{"formula": "MnCo5Ga2", "sg": "P4/mmm, tetragonal", "xc": "r2SCAN meta-GGA", "density [g/cm³]": 8.79, "energy above competing phases [meV/atom]": -24, "cohesive energy [eV/atom]": 4.26, "states at Fermi level [per eV per atom]": 0.39}
{"formula": "calcium telluride", "sg": "P63/mmc, hexagonal", "xc": "r²SCAN+rVV10", "volume [Å³ per atom]": 32.3, "experiment": "CaTe (Fm-3m): volume = 31.93 Å³/atom (diffraction)"}
{"formula": "scheelite-type CaZnF4", "xc": "PBE0", "energy of formation [eV per atom]": -3.29}
{"formula": "LaRuGe", "sg": "P4/nmm", "xc": "r2SCAN meta-GGA", "energy of formation [eV per atom]": -0.74}
{"formula": "CaAg2Ge2", "sg": "I4/mmm, tetragonal", "xc": "r²SCAN, with the LDA for the positron", "positron lifetime in the perfect crystal [ps]": 193}
{"formula": "KNd2NbO6", "sg": "C2/m, monoclinic", "xc": "HSE06 hybrid DFT", "remark": "4f levels left out", "calculated band gap [eV]": 5.15}
{"formula": "As3TeSe6", "sg": "P21/m, monoclinic", "case": "(001) surface", "xc": "r²SCAN+rVV10", "remark": "perhaps lowered by a distortion", "surface energy [J/m²]": 0.29}
{"formula": "strontium orthosilicate", "sg": "Pnma, orthorhombic", "xc": "HSE06 hybrid DFT", "calculated least direct gap [eV]": 5.29}
{"formula": "CaCuSn3", "sg": "Cmmm, orthorhombic", "xc": "r2SCAN meta-GGA", "net moment [μB per atom]": 0.00}
{"formula": "BaAuAs", "sg": "P63/mmc, hexagonal", "xc": "r2SCAN meta-GGA", "shear modulus [GPa]": 34, "Young's modulus [GPa]": 85}
{"formula": "Ti2NbBi", "sg": "P4/mmm, tetragonal", "xc": "DFT (PBEsol)", "energy of formation [eV per atom]": -0.18}
{"formula": "PdIn7Se20", "sg": "P1", "xc": "r²SCAN+rVV10", "largest atomic moment [μB]": 0.32, "magnetisation [T]": 0.00, "lead of parallel spins over the best other order [meV per magnetic atom]": -5}